PBEsol run on MgNb₂Ir₃ (space group P4/mmm) finished: volume per atom = 15.4 Å3/atom
r2SCAN run on Ba2HfZr2O8 (space group C2/m) finished: CBM effective mass = 1.22 m_0
revTPSS run on LiMoOsAl (space group F4̄3m), neutral aluminum-on-lithium antisite, periodic cell with 32 atoms finished: density of states within about 0.4 eV of the Fermi energy = 0.306 states/eV per atom
EAM (force field) run on Ta8Ni (space group I4/mmm) (remark: without LO-TO splitting) finished: maximum zone-center phonon frequency (no LO-TO splitting) = 160 cm-1
MACE-MPA-0 (machine-learned potential) run on Sr3Ag3Zn7Ga (space group P1), far pair finished: pair association energy (negative favors association) = 0.092 eV
HSE06 run on Al₅NAs₄ (space group Cm), (010) surface plane, 3.8 Å thick film finished: ionization energy = 6.06 eV
HISS run on ZrTi₂C₃ (space group I4/mmm), (110) surface plane, 8.9 Å thick film finished: density of states within about 0.2 eV of the Fermi energy = 0.103 states/eV per atom
AM05 run on PdTe2 (space group P-3m1), Ga substituting for Pd, 1 in 9 (remark: doubtful: it includes the strain energy of another functional's geometry) finished: ΔE_sub = 0.74 eV
HSE06 run on PdNiP (space group P4/nmm), (100) surface plane, 10.7 Å thick film (remark: doubtful: it includes the strain energy of another functional's geometry) finished: surface energy per unit area = 0.72 J m-2
HISS run on Co₂Al₃ (space group I4/mmm), (101) surface plane, 8.6 Å thick film (remark: doubtful: it includes the strain energy of another functional's geometry) finished: surface energy per unit area = 2.12 J m-2
PBEsol run on MgSc₃Pd₂, film, in (110) orientation,, thickness ≈ 12 Å, Zn substituted for the outermost Mg finished: density of states within about 0.2 eV of the Fermi energy = 0.881 states/eV per atom
LDA run on HgBr₂ (space group P3̄m1), two-dimensional crystal, 2 ML finished: theoretical E_g = 1.77 eV [lab value: bulk HgBr2 (Cmc21): band gap 3.3 eV]
r2SCAN run on MgCuS₂ (space group P3m1), (112̄0) surface plane, 5.7 Å thick film finished: theoretical E_g = 0.00 eV
r2SCAN run on NaBaHgBi (space group F-43m), (110) surface, 14.1 Å film finished: surface energy per unit area = 0.40 J m-2
MACE-MPA-0 (machine-learned potential) run on ErTiGe (space group P4/nmm), (100) surface plane, 4.0 Å thick film finished: surface energy per unit area = 1.38 J m-2
r2SCAN run on CaMg₆Cu₆ (space group P6/mmm), neutral copper vacancy, periodic cell with 39 atoms finished: density of states within about 0.4 eV of the Fermi energy = 0.390 states/eV per atom
SG4 run on Ti₂Rh (space group I4/mmm) finished: density of states within about 0.4 eV of the Fermi energy = 0.628 states/eV per atom
r2SCAN run on Ga₃AlSb₄ (space group Pm), indium at the aluminum position, 1-in-4 replacement finished: ΔE_sub = 0.15 eV
GFN1-xTB (tight binding) run on Ti2Pt2S3Se5 (space group Pm), neutral S vacancy (site 1 of 3), 24-atom cell finished: density of states within about 0.4 eV of the Fermi energy = 1.049 states/eV per atom
HLE17 run on Ta₂WMoO₁₁ (space group R3m), two-dimensional crystal, number of layers: 1 (remark: doubtful) finished: electron affinity = 7.94 eV
revPBE0 run on Mg₈PSe₇ (space group Imma), middle impurity pair finished: theoretical E_LUMO − E_HOMO = 2.266 eV, cell spin magnetic moment = 2 μB, highest spin moment of any atom = 0.498 μB
HSE06 run on AuZn₅ (space group P6̄2m), (101̄0) surface plane, 8.2 Å thick film (remark: doubtful) finished: density of states within about 0.2 eV of the Fermi energy = 0.241 states/eV per atom
r2SCAN run on Fe3NiN (space group Pm-3m) finished: density of states within about 0.4 eV of the Fermi energy = 0.741 states/eV per atom, spin polarisation near the Fermi level = -76.98 %, Voigt–Reuss–Hill shear modulus = 53.86 GPa, aggregate Young's modulus Y (VRH) = 148.5 GPa, C11 = 308.8 GPa, C12 = 152.3 GPa
SG4 run on TaMo₃Se₆Te₂ (space group P1), neutral selenium vacancy (site 5 of 6), relative to the pure elements, supercell of 24 atoms (remark: doubtful: it includes the strain energy of another functional's geometry) finished: defect formation energy = 2.93 eV